{"compound": "AgTa3O8 (silver tantalum oxide)", "space_group": "P2_1/c, #14", "method": "r2SCAN + SOC", "SOC-corrected r2SCAN band gap [eV]": 2.52}
{"compound": "C10H14", "space_group": "P21/c", "method": "r2SCAN + SOC", "SOC-corrected r2SCAN band gap [eV]": 4.00}
{"compound": "delafossite AlAuO2", "space_group": "R-3m, #166", "method": "r2SCAN + SOC", "SOC-corrected r2SCAN band gap [eV]": 0.89}
{"compound": "Ag3AuS2 (silver gold sulfide)", "space_group": "I4_132, #214", "method": "r2SCAN + SOC", "SOC-corrected r2SCAN band gap [eV]": 0.58}
{"compound": "SrRhF5 (strontium rhodium fluoride)", "space_group": "C2/c, #15", "method": "r2SCAN + SOC", "SOC-corrected r2SCAN band gap [eV]": 1.10}
{"compound": "CsYP2Se5S2", "space_group": "C2", "method": "r2SCAN + SOC", "SOC-corrected r2SCAN band gap [eV]": 1.79}
{"compound": "Sr3Al2P4", "space_group": "Pnnm", "method": "r2SCAN + SOC", "SOC-corrected r2SCAN band gap [eV]": 1.10}
{"compound": "CsSbH2Cl8", "space_group": "P-1, #2", "method": "r2SCAN + SOC", "SOC-corrected r2SCAN band gap [eV]": 2.49}
{"compound": "C15H17ClO", "space_group": "P2_1, #4", "method": "r2SCAN + SOC", "SOC-corrected r2SCAN band gap [eV]": 2.95}
{"compound": "ordered KCd0.5Zn0.5F3", "space_group": "Fm-3m, #225", "method": "r2SCAN + SOC", "SOC-corrected r2SCAN band gap [eV]": 4.06}
{"compound": "Li2PdO3 (lithium palladium oxide)", "space_group": "C2/m, #12", "measured": "band gap 2.29 eV (UV-vis diffuse reflectance)", "method": "r2SCAN + SOC", "SOC-corrected r2SCAN band gap [eV]": 1.85}
{"compound": "Rb2Li14Pb3O14 (rubidium lithium lead oxide)", "space_group": "Immm, #71", "method": "r2SCAN + SOC", "SOC-corrected r2SCAN band gap [eV]": 2.57}
{"compound": "CuRhSe2 (copper rhodium selenide)", "space_group": "P2_1/m, #11", "method": "r2SCAN + SOC", "SOC-corrected r2SCAN band gap [eV]": 0.28}
{"compound": "Nb-V-Co-Sn compound NbVCo2Sn2", "space_group": "Pm, #6", "method": "r2SCAN + SOC", "SOC-corrected r2SCAN band gap [eV]": 0.88}
{"compound": "Zn3InGaO6 (zinc indium gallium oxide)", "space_group": "R3m, #160", "measured": "Zn3InGaO6 (amorphous): optical gap 2.95 eV (298 K, nominal target composition, film Zn content differs, Tauc plot)", "method": "r2SCAN + SOC", "SOC-corrected r2SCAN band gap [eV]": 1.54}
{"compound": "Ag3Sc3ZrTe8 (silver scandium zirconium telluride)", "space_group": "R-3m, #166", "method": "r2SCAN + SOC", "SOC-corrected r2SCAN band gap [eV]": 0.00}